Calculated properties

With HSE, we obtain for LaAgO3 (Ama2) (on the lattice of LaCuO3) (remark: without LO-TO splitting) a highest phonon wavenumber at q = 0 (without LO–TO splitting) of 696 1/cm.

With PET-OMAD-S+D3(BJ) (machine-learned potential), we obtain for ordered Sc0.25Ga0.25Al0.5N (R3m) (remark: without LO-TO splitting) a highest phonon wavenumber at q = 0 (without LO–TO splitting) of 795 1/cm.

Calculations on Al3PAsSb (Cm) (under +4.5% shear between [010] and [001]) with HSE (remark: without LO-TO splitting) yield a highest phonon wavenumber at q = 0 (without LO–TO splitting) of 424 1/cm.

With GGA-PBEsol, we obtain for VPdGeSi (Pmn2_1) (in the HfPdGeSi lattice) (remark: without LO-TO splitting) a highest phonon wavenumber at q = 0 (without LO–TO splitting) of 288 1/cm.

With LDA, we obtain for ScCd2 (P6/mmm) (remark: without LO-TO splitting) a highest phonon wavenumber at q = 0 (without LO–TO splitting) of 177 1/cm.

Calculations on alpha-Bi (-1.5% axial strain in the [1-100] direction) with PET-OMat-S (machine-learned potential) (remark: without LO-TO splitting) yield a highest phonon wavenumber at q = 0 (without LO–TO splitting) of 96 1/cm. Experimentally, unstrained Bi (rhombohedral (A7), R-3m) has a highest zone-centre phonon of 98 cm⁻¹ (Raman).

With optPBE-vdW, we obtain for CaPb2SnTe4 (P2/m) (remark: without LO-TO splitting) a highest phonon wavenumber at q = 0 (without LO–TO splitting) of 161 1/cm.

With BEEF-vdW, we obtain for TaNi5 (P-62m) (remark: without LO-TO splitting) a highest phonon wavenumber at q = 0 (without LO–TO splitting) of 279 1/cm.